| formula | symmetry | case | theory | remark | result | experiment |
|---|---|---|---|---|---|---|
| aluminum vanadate | Cmcm, no. 63 | - | r2SCAN meta-GGA | doubtful | mean electron effective mass 2.40 electron masses | - |
| RbKMg2BiSb | Imm2, no. 44 | - | WC | - | formation energy -0.60 eV per atom | - |
| WMoGe4 | Cmmm, no. 65 | neutral W vacancy, supercell of 36 atoms | HISS | - | density of states within about 0.4 eV of the Fermi level 0.119 states/eV per atom | - |
| Lu5Ir2 | C2/c | (001) surface, 7.0 Å film | HISS | - | work function 3.19 eV | - |
| digallium pentatelluride | I4/m, no. 87 | Cu atom occupying a Te lattice site (4-fold site), substituted fraction x = 1/20 | DFT (PBEsol) | doubtful | substitution energy 0.82 eV | - |
| IrPdCoNiSi2 | Pmm2, no. 25 | - | SevenNet-l3i5 (machine-learned potential) | - | bulk modulus 243 GPa | - |
| LiZn2GaSe4 | I-42m, no. 121 | - | DFT (PBEsol) | - | formation energy -0.77 eV per atom | - |
| Pd5Ag2 | C2/c | - | r2SCAN meta-GGA | - | density of states within about 0.4 eV of the Fermi level 1.240 states/eV per atom | - |
| LaPdAuSn2 | P4/nmm | (100) surface, 4.6 Å film | HSE12 | - | density of states within about 0.2 eV of the Fermi level 0.470 states/eV per atom | - |
| (001)-oriented LaCrS3 surface | Pnma, no. 62 | 6.5 Å slab | HISS | - | ionization potential 5.50 eV | - |
| ScAuIn | P-6m2, no. 187 | - | MACE-MPA-0 (machine-learned potential) | - | volume 21.0 Å³ per atom | - |
| CsPbCl2Br | Cmmm, no. 65 | Tl atom occupying a Pb lattice site, substituted fraction x = 1/6 | r2SCAN+rVV10 | - | calculated widest gap near the Fermi level 1.845 eV; calculated gap between filled and empty levels 0.000 eV | undoped CsPbCl2Br (alloy, Pnma): band gap = 2.88 eV |